First-principles data

Within r2SCAN, Ga₇AlP₂Sb₆ (R3m, No. 160) is found to have a volume of 26.7 Å³/atom. Within PBEsol+SOC, Ti2CoNiSi2 (R3m) is found to have a density of states within about 0.2 eV of the Fermi level of 0.681 states/eV per atom. Within HSE06+D3(BJ), C₆H₁₅N₃O₇ (P2₁, No. 4) (remark: without LO-TO splitting) is found to have a highest zone-center phonon of 3459 cm-1. Sr2Ca2Ga3GeN4 (Pm) (on the lattice of Sr2Ca2Si3GeN4) was studied in HSE06, where its density of states within about 0.4 eV of the Fermi level equals 0.146 states/eV per atom. Within mBEEF, CaH₂ (Fm3̄m, No. 225) ((001) in-plane biaxial strain of -1%) is found to have a theoretical band gap of 1.19 eV. Ca₄Pd₃Zn (Pmm2, No. 25) was studied in HSE06, where its theoretical band gap equals 0.00 eV. InGaMgO₄ (R3m, No. 160) was studied in HSE03, where its theoretical band gap equals 3.46 eV. Within r2SCAN, Mg₂CdZnTe₄ (Cm, No. 8) (remark: doubtful: it includes the strain energy of another functional's geometry) is found to have a formation energy of -0.79 eV/atom. Within PBEsol, MnRu₃Ga₄ (P4/mmm, No. 123) is found to have a magnetic moment of 0.31 μB/atom. Within TASK, AlSiO₃ (P3̄1m, No. 162) (under uniaxial strain of -1% in the [11̄00] direction) is found to have a hole mass (harmonic mean over directions) of 0.886 m_e. TaCu₃ (Fm3̄m, No. 225) was studied in EAM (force field), where its elastic constant C11 equals 107.0 GPa, its elastic constant C12 equals 129.9 GPa and its elastic constant C44 equals 76.43 GPa. Within MACE-MPA-0 (machine-learned potential), PdCoSn₆ (R3̄, No. 148) is found to have a lowest optical phonon at the zone centre (negative if imaginary) of 10.56 cm⁻¹. Within HSE06, Y₂In₄O₉ (Cm, No. 8) is found to have a theoretical smallest direct gap of 3.149 eV. LaBi₂ (P4/nmm, No. 129) was studied in SevenNet-l3i5 (machine-learned potential) (remark: doubtful: it relaxed to a cell whose proportions differ from the given one's by over 8%), where its volume equals 34.2 Å³/atom. NbPt₃S₃Se₅ (P3m1, No. 156) was studied in optB86b-vdW (remark: doubtful: it includes the strain energy of another functional's geometry), where its formation energy equals -0.50 eV/atom. Pt2NiAg3 (C2/m) was studied in r2SCAN, where its formation energy equals 0.04 eV/atom. LaScPtFeZn4 (Amm2) was studied in PBEsol, where its volume equals 17.6 Å³/atom. In experiments on unstrained Mn2AlB2 (Cmmm), the ordered moment is 0.71 μB (for Mn, 1.6 K, neutron powder diffraction). Mn₂AlB₂ MAB phase (under uniaxial strain of -2% in the [001] direction) was studied in PBEsol, where its density of states within about 0.2 eV of the Fermi level equals 0.562 states/eV per atom, its spin polarisation near the Fermi level equals 4.14 %, its largest spin moment on one atom equals 0.265 μB, its energy relative to the unstrained cell equals 5.350 meV/atom and its uniaxial stress, positive in tension equals -9.472 GPa. Within rev-vdW-DF2, ordered GeSe₀.₇₅Te₀.₂₅ (Pm, No. 6) (under uniaxial strain of -0.8% in the [010] direction) is found to have an electron effective mass of 0.23 m_e. Ca₂SnO₄ (Pbam, No. 55) was studied in HSE06+BSE, where its refractive index at 589 nm with excitons equals 2.028. C6H12N3OP (R3m) (at 4 GPa) was studied in MS1, where its theoretical band gap equals 4.71 eV. Within HSE06+D3(BJ), C₁₄H₁₆Cl₂N₂O₆ (P1̄, No. 2) ((100) in-plane biaxial strain of +1.2%) is found to have a theoretical band gap of 2.46 eV. UIrSi (Pnma) (+1.5% biaxial strain in the (001) plane) was studied in PBEsol, where its density of states within about 0.4 eV of the Fermi level equals 1.741 states/eV per atom, its spin polarisation near the Fermi level equals 42.16 %, its largest spin moment on one atom equals 0.994 μB, its energy relative to the unstrained cell equals 4.473 meV/atom and its mean in-plane stress, positive in tension equals 2.684 GPa. Within SevenNet-0 (machine-learned potential), CeLaCd₃Pb₃ (P4̄m2, No. 115) ((100) in-plane biaxial strain of -2.4%) is found to have an energy relative to the unstrained cell of 5.544 meV/atom and a mean in-plane stress, positive in tension of -1.373 GPa. SrMn7O12 (Im-3) (-3% biaxial strain in the (001) plane) was studied in r2SCAN, where its magnetic moment equals 1.35 μB/atom. CdAt₂ (I4̄2d, No. 122) was studied in PBEsol, where its elastic constant C13 equals 8.42 GPa, its elastic constant C33 equals 14.60 GPa, its elastic constant C44 equals 8.00 GPa, its Poisson's ratio (Hill average) equals 0.272, its longitudinal speed of sound in a polycrystal equals 1.532 km/s and its transverse speed of sound in a polycrystal equals 0.857 km/s. Sr4Hg3Ga (Pmm2) was studied in LDA, where its formation energy equals -0.54 eV/atom. TaNb₂MoS₈ (Pmm2, No. 25) (under uniaxial strain of +0.5% in the [100] direction) was studied in rev-vdW-DF2, where its volume equals 19.1 Å³/atom. FePt₆Cu (I4/mmm, No. 139) was studied in MACE-MPA-0 (machine-learned potential), where its shear modulus (Hill average) equals 87.02 GPa, its Young's modulus (Hill average) equals 232.2 GPa, its Poisson's ratio (Hill average) equals 0.334, its longitudinal speed of sound in a polycrystal equals 4.405 km/s, its transverse speed of sound in a polycrystal equals 2.198 km/s and its elastic Debye temperature equals 298.6 K. Within MACE-MPA-0+D3(BJ) (machine-learned potential), YGaB₂O₆ (R3̄, No. 148) is found to have an elastic constant C44 of 64.12 GPa, a Poisson's ratio (Hill average) of 0.303, a longitudinal speed of sound in a polycrystal of 7.586 km/s, a transverse speed of sound in a polycrystal of 4.032 km/s and an elastic Debye temperature of 617.0 K. Within r2SCAN, cubic Laves phase NbCr₂ (+2% [110] uniaxial strain, lateral dimensions fixed) is found to have a theoretical band gap of 0.00 eV. Fe₅Pb₂Ge (I4/mmm, No. 139) was studied in SevenNet-0 (machine-learned potential), where its formation energy equals 0.41 eV/atom.